DFT results

According to vdW-DF2, a (100) slab of TlInF₃ (thallium indium fluoride) in I4/mmm, no. 139 (t_film = 4.3 Å) has an electron affinity (EA) of 3.26 eV.
According to LAK, a nanosheet of Sn₃S₂Se₄ has an electron affinity (EA) of 4.93 eV.
According to TM, the (100) surface of In2Al3P2As3 in C2 (18.2 Å film) has an electron affinity (EA) of 3.42 eV.
According to HISS, a sheet of SnPtS2Se2 in Cm (4 layers) (remark: doubtful) has an electron affinity (EA) of 4.34 eV.
According to HSEsol, the (010) surface of Cs2Li3At5 in C2/m (4.8 Å film) has an electron affinity (EA) of 2.13 eV.
According to HSE06 hybrid DFT, a (100) slab of Cs₂AuH₅ (cesium gold hydride) in I4mm, no. 107 (t_film = 15.5 Å) has an electron affinity (EA) of 1.31 eV.
According to HSE06 hybrid DFT, a (100) slab of InAl₂P₂Sb in Imm2, no. 44 (t_film = 12.3 Å) has an electron affinity (EA) of 4.08 eV.
At the HSE06 hybrid DFT level, the (010) surface of HNiOCl in R3m (9.7 Å film) shows an electron affinity (EA) of 3.61 eV.
According to HSE06 hybrid DFT, a (001) slab of CsHg₂GaSe₄ (cesium mercury gallium selenide) in I222, no. 23 (t_film = 13.7 Å) has an electron affinity (EA) of 3.61 eV.
At the SCAN+rVV10 level, a (001) slab of ZnAs₂ (zinc arsenide) in P4₃2₁2, no. 96 (t_film = 19.3 Å) shows an electron affinity (EA) of 3.63 eV.
According to DFT (PBEsol), a (110) slab of Rb₃RhH₆ (rubidium rhodium hydride) in Fm-3m, no. 225 (t_film = 6.1 Å) has an electron affinity (EA) of 1.26 eV.
At the DFT (PBEsol) level, a (001) slab of MnSe₂O₅ in C2/c, no. 15 (t_film = 7.6 Å) shows an electron affinity (EA) of 3.34 eV.
At the DFT (PBEsol) level, a (110) slab of Ba-Mg-Bi compound Ba₂MgBi₂ in Cmc2₁, no. 36 (t_film = 19.2 Å) shows an electron affinity (EA) of 2.31 eV.
According to DFT (PBEsol), a (100) slab of ramsdellite TiO₂ (t_film = 9.4 Å) has an electron affinity (EA) of 5.16 eV. Measurements on TiO2 (phase not stated) find an electron affinity of 3.9 eV.
At the HSEsol level, a (100) slab of BeCd₃S₄ (beryllium cadmium sulfide) in I-42m, no. 121 (t_film = 8.4 Å) shows an electron affinity (EA) of 5.15 eV.
According to AM05, a (11-20) slab of ZrPd₂O₆ (zirconium palladium oxide) in P-31m, no. 162 (t_film = 7.6 Å) has an electron affinity (EA) of 6.21 eV.
According to HSE06 hybrid DFT, a (010) surface slab of Sr₂Zn₃O₅ (strontium zinc oxide) (thickness t ≈ 8 Å (ordered-cell indices), Hg substitution at the outermost Zn sites) has an electron affinity (EA) of 3.21 eV.
According to SG4, a (11-20) slab of Ba₂AuCuAs₂ (barium gold copper arsenide) in P-6m2, no. 187 (t_film = 8.8 Å) has an electron affinity (EA) of 2.60 eV.
According to HSE06 hybrid DFT, the (100) surface of Ba2PbF6 in Immm (6.4 Å film) has an electron affinity (EA) of 0.66 eV.
According to r²SCAN+rVV10, a nanosheet of MoTe₂ (molybdenum telluride) in P-6m2, no. 187 (2-layer slab) has an electron affinity (EA) of 3.91 eV. In experiments on MoTe2 (P63/mmc), the electron affinity is 4.14 eV (film, 5.6 nm, UPS valence edge combined with the Tauc gap).
At the vdW-DF-C09 level, the (101) surface of BaMgPF in P4/nmm (7.8 Å film) shows an electron affinity (EA) of 2.37 eV.
According to r²SCAN+D3(BJ)-ATM, a (001) slab of Al₂VO₅ (aluminum vanadium oxide) in Cmcm, no. 63 (t_film = 4.8 Å) has an electron affinity (EA) of 3.85 eV.
At the HSE06 hybrid DFT level, a (100) slab of SrTiO₃ (strontium titanium oxide) in P2₁/m, no. 11 (t_film = 16.1 Å) shows an electron affinity (EA) of 1.69 eV. Experimentally, SrTiO3 (Pm-3m) has an electron affinity of 3.9 eV.
According to BEEF-vdW, a (100) slab of CoVO₄ (cobalt vanadium oxide) in C2/m, no. 12 (t_film = 11.0 Å) has an electron affinity (EA) of 7.65 eV.
According to optB88-vdW, a nanosheet of TaMoReSe₆ (tantalum molybdenum rhenium selenide) in Cm, no. 8 (3-layer slab) (remark: doubtful) has an electron affinity (EA) of 4.40 eV.
At the r²SCAN+D3(BJ) level, a nanosheet of Ga₂SeS in R3m, no. 160 (2-layer slab) (remark: doubtful) shows an electron affinity (EA) of 3.55 eV.
According to MS2, a (100) slab of Mg₂SnSiAs₄ in I-4, no. 82 (t_film = 15.0 Å) has an electron affinity (EA) of 3.66 eV.
According to HSE12s, a (100) slab of RbKSc₂As₂O in I4mm, no. 107 (t_film = 4.3 Å) has an electron affinity (EA) of 1.37 eV.
According to HISS+SOC, a sheet of WTe2 in P-6m2 (1 layer) has an electron affinity (EA) of 3.60 eV.
At the r2SCAN meta-GGA level, a (010) slab of GaAl₂AsSb₂ in Cm, no. 8 (t_film = 8.5 Å) shows an electron affinity (EA) of 4.04 eV.
At the DFT-LDA level, the (100) surface of AgCd2AlS4 in I-42m (14.3 Å film) shows an electron affinity (EA) of 5.34 eV.
According to DFT-LDA, a nanosheet of PbMn₂Br₆ (lead manganese bromide) in C2/m, no. 12 (2-layer slab) has an electron affinity (EA) of 4.52 eV.